Simulation summary

* AuGeNbO5 (Pca21): r²SCAN+rVV10 theoretical electronic band gap 1.08 eV
* triclinic CTeO5 (P-1): r²SCAN+rVV10 mass density 4.22 g/cc, energy relative to competing phases 140 meV per atom, cohesive energy per atom 4.53 eV atom⁻¹
* orthorhombic MnFe2 (001) surface (Cmcm): DFT (r2SCAN) electron work function 4.64 eV
* tetragonal LiMn2FeO4 (I-42m): r²SCAN+U net magnetization 0.62 Bohr magnetons per atom
* orthorhombic HfZr2O6 (Pbca): DFT (r2SCAN) mass density 7.52 g/cc, energy relative to competing phases 15 meV per atom, cohesive energy per atom 7.61 eV atom⁻¹
* tetragonal K3FeO2 (P4_12_12): DFT (r2SCAN) cell volume per atom 22.2 Å^3/atom; vs experiment: volume 21.39 Å³/atom (diffraction)
* rhombohedral Ac3BiTe3 (R3c): r²SCAN+rVV10 cell volume per atom 36.0 Å^3/atom
* triclinic Cs8O(N3)3(SeO4)F (P1): hybrid DFT (HSE06) theoretical electronic band gap 3.13 eV
* Co2GeTe5 (P2/m): r²SCAN+rVV10 net magnetization 0.00 Bohr magnetons per atom
* Li7CdMn6S7Br7 (P3): r²SCANh maximum atomic magnetic moment μ_max 4.29 μ_B, μ_0M_s 0.00 T, energy gain of the FM state over the most stable alternative spin configuration -73 meV per magnetic atom
* tetragonal Mg3W5Ag2 (P4/nmm): DFT (r2SCAN) E_form -0.05 eV atom⁻¹
* GeTaO4 (Fmm2): DFT (r2SCAN) E_form -2.46 eV atom⁻¹
* Mg3TeO6 (R3): r²SCAN+rVV10 mass density 4.69 g/cc, energy relative to competing phases 6 meV per atom, cohesive energy per atom 4.89 eV atom⁻¹; vs experiment: Mg3TeO6 (rhombohedral Mg3TeO6 type, R-3): density 4.47 g/cm³ (X-ray density)
* VO (Pbcm): r²SCAN+U theoretical electronic band gap 1.02 eV
* tetragonal Cs2TlIn2 (I4/mmm): r²SCAN+rVV10 net magnetization 0.00 Bohr magnetons per atom
* tetragonal CoRhBi (I-4m2): vdW-DF-cx E_form 0.40 eV atom⁻¹
* tetragonal Fe6Ir2GaGe3 (I-4m2): DFT (r2SCAN) E_form -0.07 eV atom⁻¹
* monoclinic Fe2OCl4 (C2/m): r²SCAN+U+rVV10 mass density 2.98 g/cc, energy relative to competing phases 79 meV per atom
* Mn7As3 (P63mc): r²SCAN+rVV10 cell volume per atom 15.9 Å^3/atom
* tetragonal SrMo8O12 (310) surface (P4/mnc): DFT (r2SCAN) (remark: perhaps lowered by a distortion) surface energy σ 1.78 J/m^2
* rhombohedral Cu3NiO6 (R-3): r²SCAN+U E_form -0.66 eV atom⁻¹
* tetragonal CaCrO3 (P4/mbm): r²SCAN+U mass density 4.43 g/cc, energy relative to competing phases 67 meV per atom
* cubic CoNiPd2 (Fm-3m): DFT (r2SCAN) E_form 0.04 eV atom⁻¹
* cubic K8Ru4Nb3SbO24 (Pm-3m): hybrid DFT (HSE06) theoretical electronic band gap 0.87 eV
* monoclinic Ba9Nb5Mo7O36 (C2): DFT (PBEsol) theoretical electronic band gap 0.00 eV
* Mn2RuP (P4/mmm): DFT (r2SCAN) maximum atomic magnetic moment μ_max 3.43 μ_B, μ_0M_s 0.00 T, absolute spin polarisation at the Fermi level 0.00 %, energy gain of the FM state over the most stable alternative spin configuration -160 meV per magnetic atom
* CaMnNbN3 (Cc), (010) surface: DFT (r2SCAN) surface energy σ 1.39 J/m^2
* monoclinic Mn2InF5 (P2_1): r²SCAN+U maximum atomic magnetic moment μ_max 4.26 μ_B, μ_0M_s 0.00 T, energy gain of the FM state over the most stable alternative spin configuration -13 meV per magnetic atom
* rhombohedral CuGa3O6 (R-3): DFT (r2SCAN) maximum atomic magnetic moment μ_max 0.90 μ_B, μ_0M_s 0.00 T, energy gain of the FM state over the most stable alternative spin configuration -102 meV per magnetic atom
* trigonal CoMoSe4 (P3m1): r²SCAN+rVV10 net magnetization 0.00 Bohr magnetons per atom
* orthorhombic Cu2SnPS4F (P2_12_12_1): r²SCAN+rVV10 mass density 4.18 g/cc, energy relative to competing phases 37 meV per atom, cohesive energy per atom 3.87 eV atom⁻¹
* monoclinic La2Co3O7 (P2_1): DFT (r2SCAN) modulus of rigidity (G) 39 GPa, modulus of elasticity 106 GPa